Simulation summary

When AgBiTe2 (rocksalt (B1), Fm-3m) is measured, the band gap is 0.3 eV. We ran r2SCAN+rVV10 on AgBiTe2 (space group P3m1) and found that its calculated bandgap energy is 0.77 eV.
We ran r2SCAN+U+rVV10 on Tb2MnSbO7 (space group Imma, #74) (remark: 4f levels left out) and found that its calculated bandgap energy is 0.64 eV.
When Cs2PbBiAs (space group C2/m, #12) is calculated with r2SCAN, the calculated bandgap energy is 0.55 eV.
We ran DD-r2SCANH with spin-orbit coupling on CaHgO2 (space group R-3m, #166) and found that its calculated bandgap energy is 4.84 eV.
Experimentally, BiTaO4 (phase not stated) has a band gap of 2.7 eV. When bismuth tantalate (space group C2/c, #15) is calculated with r2SCAN, the calculated bandgap energy is 3.48 eV.
Measurements on LiBO2 (P21/c) find an optical gap of 7.56 eV (vacuum-UV transmission cutoff). We ran HSE06 on lithium metaborate (space group P4_12_12, #92) and found that its calculated bandgap energy is 9.64 eV.
We ran r2SCAN+U on strontium molybdate(IV) (space group P2_1/m, #11) and found that its calculated bandgap energy is 1.04 eV.
We ran r2SCAN on RhIrB (space group Pnma, #62) and found that its calculated bandgap energy is 0.00 eV.
Measurements on CdS (P63mc) find a band gap of 2.44 eV (hexagonal (wurtzite), powder, UV-Vis diffuse reflectance). We ran r2SCANh on hexagonal cadmium sulphide and found that its calculated bandgap energy is 2.22 eV.
When bismuth metasilicate (space group Cmc2_1, #36) is calculated with HSE06, the calculated bandgap energy is 4.02 eV.
When ZnBe2Mn2S5 (space group P3m1, #156) is calculated with r2SCAN+rVV10, the calculated bandgap energy is 1.85 eV.
When K4O3 (space group P4/mbm, #127) is calculated with PBE, the calculated bandgap energy is 1.79 eV.
When SrCrTeO6 (space group Cc, #9) is calculated with r2SCAN+U, the calculated bandgap energy is 1.16 eV.
We ran r2SCAN+rVV10 on V9O8F2 (space group R-3m, #166) and found that its calculated bandgap energy is 1.80 eV.
We ran PBE on FeOs2Be3 (space group P63/mmc) and found that its calculated bandgap energy is 0.00 eV.
As measured, CuHgSCl (orthorhombic) has a band gap of 1.52 eV (298 K). When CuHgSCl (space group Pmma, #51) is calculated with HSE06, the calculated bandgap energy is 2.04 eV.
Experimentally, ZnSc2Se4 (Fd-3m) has a band gap of 1.35 eV (powder, diffuse reflectance). When ZnSc2Se4 spinel is calculated with HSE06, the calculated bandgap energy is 0.99 eV.
We ran HSE06 on MgBeSe2 (space group I-42d, #122) and found that its calculated bandgap energy is 3.65 eV.
When Ba2AuI5 (space group C2/m, #12) is calculated with HSE06, the calculated bandgap energy is 4.07 eV.
When Y2SbS3I3 (space group P2_1/m, #11) is calculated with HSE06, the calculated bandgap energy is 2.34 eV.
We ran HSE06 on Cu2Hg3S4 (space group P-1, #2) and found that its calculated bandgap energy is 0.57 eV.
When Hg2As3Cl (space group C2/c) (start: r²SCAN) is calculated with GW (G₀W₀@r2SCAN), the calculated bandgap energy is 1.65 eV.
We ran HSE06 on AgUF6 (space group P42/mcm) and found that its calculated bandgap energy is 3.64 eV.
When defect chalcopyrite zinc thiogallate (space group I-4, #82) is calculated with HSE06, the calculated bandgap energy is 3.60 eV.